Computed values

(0001)-oriented Mg₃Au surface (space group P6₃/mmc), 8.5 Å film by AM05 => vacuum work function 3.16 eV
Ge (space group P63/mmc), (0001) surface, 12.4 Å film by r2SCAN+SOC => electronic density of states near the Fermi level (within about 0.2 eV) 0.430 states/eV per atom
Si2N2O (space group Cmc21) by MACE-MPA-0+D3(BJ) (machine-learned potential) => V/N 11.9 A^3/atom; vs experimental value: volume = 11.76 Å³/atom (diffraction)
2H-MoTe2 (space group P63/mmc), sheet, 3 layers by PBEsol => ionisation energy 4.84 eV; vs experimental value: MoTe2 (P63/mmc): ionisation energy = 4.9 eV ((0001) face, photoemission)
GeSc₂Te₄ (space group I4̄m2) by HSE03 => computed VBM–CBM gap 0.69 eV
(100)-oriented IrCo₂ surface (space group Immm), 5.1 Å film by PBE (remark: doubtful) => vacuum work function 4.67 eV
2H-VS2 (space group P63/mmc) by PBE+D3(BJ) => electronic density of states near the Fermi level (within about 0.2 eV) 0.451 states/eV per atom, spin polarization P close to the Fermi level -34.68 %, largest local magnetic moment (spin contribution) 0.715 μB
HfSiO₄ (hafnium(IV) silicate) (space group P2₁/c), (001) facet, 10.0 Å film by PBEsol => ionisation energy 5.88 eV
Ga3AlAs4 (space group Cm), neutral Ga vacancy (site 1 of 3), 32-atom cell by PW91 (remark: doubtful: the moment doesn't fit the electron count, so bands are partly filled on this k-mesh) => total magnetization of the cell 0.522 μB, largest local magnetic moment (spin contribution) 0.087 μB
MgCd₂C₃N₆ (space group C2/m) by PET-MAD-S 1.6 (machine-learned potential) => V/N 12.4 A^3/atom
MgCoGeO₄ (space group Imma) by PBEsol+U => largest local magnetic moment (spin contribution) 2.688 μB
CoNiCu (space group Imm2), (010) surface, 3.6 Å film by PBE => spin polarization P close to the Fermi level -75.79 %, largest local magnetic moment (spin contribution) 1.907 μB
(010)-oriented Sc₃InAlN₅ surface (space group Imm2), 6.8 Å film by PBE => mean nearest-neighbour (NN) spacing 2.182 angstrom, distance between the top and bottom atomic planes of the slab 4.585 angstrom, closest atom–atom distance 2.050 angstrom
Cr₂BrCl₅, two-dimensional (2D) nanosheet by PBE (remark: doubtful: it includes the strain energy of another functional's geometry) => alloy formation energy referenced to the corresponding CrBr₃ and CrCl₃ sheets 2.262 meV per atom
ScInAl2O6 (space group R3), neutral Sc vacancy, 40-atom cell, from the pure elements by LDA (remark: doubtful: it includes the strain energy of another functional's geometry) => formation energy 13.70 eV
MgCdZn₂O₄ (space group I4̄2m) by WC => B0 131 GPa
Zr₅Al₂C₃ (space group C2/m), neutral boron interstitial defect, 30-atom cell, from the pure elements by r²SCAN (remark: doubtful: it includes the strain energy of another functional's geometry) => formation energy -0.21 eV
Zr₂Mo₂C₃Si (space group P6₃mc), substitutional scandium impurity at the zirconium site (6-fold site), 25% Sc by r²SCAN => electronic density of states near the Fermi level (within about 0.4 eV) 0.377 states/eV per atom
SnGe3 (space group R3m), neutral Sn vacancy, 28-atom cell by r²SCAN => average outward displacement of the defect's nearest neighbors -0.459 angstrom, displacement d_max of the most displaced host atom 0.614 angstrom
(110)-oriented cubic gallium mononitride surface, 11.3 Å film by HSE06@PBE => CBM depth below vacuum 3.85 eV; vs experimental value: GaN (P63mc): electron affinity = 4.1 eV (n-type)
PdNiSi (space group P3m1) by PBEsol => minimum optical phonon frequency ω_min at the Γ point (imaginary modes negative) 112.8 1/cm
SnF₄ (stannic fluoride) (space group I4/mmm), substitutional oxygen impurity at the fluorine site (1-fold site), under +0.8% of biaxial strain in the (001) plane, 5% O by HSE06+D3(BJ) (remark: doubtful) => computed max. energy gap near EF 3.188 eV
wurtzite AgBr (space group P63mc), (11-20) surface, 8.7 Å film by PBEsol => specific surface energy 0.09 J/m^2
rhombohedral dibismuth triselenide (space group R3̄m), two-dimensional (2D) nanosheet, 1 layer by LDA => ionisation energy 5.95 eV
Sr₄Fe₂NiPtO₁₂ (space group I4/mmm) by PBE+U (remark: doubtful: it includes the strain energy of another functional's geometry) => mixing enthalpy with respect to P4/mmm Sr₂FeNiO₆ and P4/mmm Sr₂FePtO₆ -47.55 meV per atom
TiSe (titanium(II) selenide) (space group Pnma) by r²SCAN => electronic density of states near the Fermi level (within about 0.4 eV) 0.549 states/eV per atom
Mg2Cd2SeTe3 (space group C2), Sb substituting for Te (site 1 of 2), 8.33% Sb by r²SCAN (remark: doubtful) => total magnetization of the cell 0.333 μB, largest local magnetic moment (spin contribution) 0.085 μB
LiFeVO₄ (space group Cmcm) by r²SCAN => V/N 10.8 A^3/atom
ZrP₂ (zirconium diphosphide) (space group Pnma) by RPBE => electronic density of states near the Fermi level (within about 0.4 eV) 0.180 states/eV per atom
ZrTaIr₂Si₂ (space group Pmn2₁), neutral zirconium-on-silicon antisite defect (next to 4 Ir, 2 Ta and 3 Zr), 24-atom cell by PBEsol => electronic density of states near the Fermi level (within about 0.4 eV) 0.531 states/eV per atom
(010)-oriented Ga₃P₂Sb surface (space group Imm2), 12.2 Å film by PBE => mean nearest-neighbour (NN) spacing 2.426 angstrom, distance between the top and bottom atomic planes of the slab 10.59 angstrom, closest atom–atom distance 2.382 angstrom
(100)-oriented SnGeO₄ surface (space group Cmmm), 9.8 Å film by RPBE => computed VBM–CBM gap 0.59 eV